First-principles data

Pd3W [I4/mmm, #139], uniaxial strain ε = +1% along [110]; PBEsol; density of states N(E) averaged over approximately EF ± 0.2 eV: 0.667 states/eV per atom; average vF: 3.849 10⁵ m/s; energy relative to the unstrained structure: 1.367 meV/atom; tension-positive uniaxial stress: 2.897 GPa
BaGeTeO6 [P-6c2]; vdW-DF2; theoretical minimum direct band gap: 2.548 eV
HfMgP2 [R-3m, #166]; HSE06; density of states N(E) averaged over approximately EF ± 0.4 eV: 0.095 states/eV per atom
H4S2SeTeY4 [C2/m, #12]; r²SCAN; atomic volume: 16.7 Å³/atom
C4HfNbSi2 [P3m1, #156]; mBEEF; atomic volume: 12.5 Å³/atom
ordered Sr0.75Ca1.25NF [Cm, #8]; r²SCAN+D3(BJ)-ATM; average high-frequency dielectric constant: 4.106; static refractive index n(0) averaged over directions: 2.026
MgHg2Te3 [Imm2]; LDA (remark: without LO-TO splitting); highest phonon wavenumber at q = 0 (without LO–TO splitting): 253 cm^-1
AlPt [C2/m, #12]; r²SCAN+rVV10; atomic volume: 14.5 Å³/atom
BeSeTe3Zn3 [Pmm2, #25]; r²SCAN; theoretical minimum direct band gap: 1.858 eV
chalcopyrite ZnSnAs2 [I-42d], -2.4% uniaxial strain along [001], other dimensions held; evGW0@r²SCAN; theoretical energy gap: 0.72 eV [observed: unstrained ZnSnAs2 (I-42d): band gap 0.7 eV (polycrystal, thermal gap from Arrhenius slope of high-temperature conductivity)]
Ag2HgSSiTe3 [Cm, #8]; HSE06; atomic volume: 29.9 Å³/atom
AuKSe2 [P4/mbm, #127], ε_biax = -1% in the (100) plane; PBEsol; lowest Γ-point phonon frequency excluding acoustic modes (imaginary reported as negative): 21.02 cm^-1
Pd2Si [Immm]; optB88-vdW; atomic volume: 14.5 Å³/atom [observed: Pd2Si (P-62m): volume 13.94 Å³/atom (diffraction)]
N3Sc2Y [P21/m, #11]; PET-OMAD-S (machine-learned potential); Voigt–Reuss–Hill shear modulus: 141.2 GPa; Hill Young's modulus EH: 338.2 GPa; Poisson's ratio νH in the Hill approximation: 0.197; vL (polycrystal): 8.645 km s⁻¹; shear sound speed (polycrystalline): 5.308 km s⁻¹; Debye temperature (elastic): 757.8 K
CdCsLiSeTe [C2221, #20]; LAK (remark: doubtful: the cell isn't fully relaxed); formation energy referenced to the I-4m2 phases of CsLiCdTe2 and CsLiCdSe2: 9.781 meV/atom
rock-salt GaN [Fm-3m, #225], uniaxial strain ε = +1% along [001]; PET-MAD-S 1.6 (machine-learned potential); energy relative to the unstrained structure: 0.630 meV/atom; tension-positive uniaxial stress: 2.143 GPa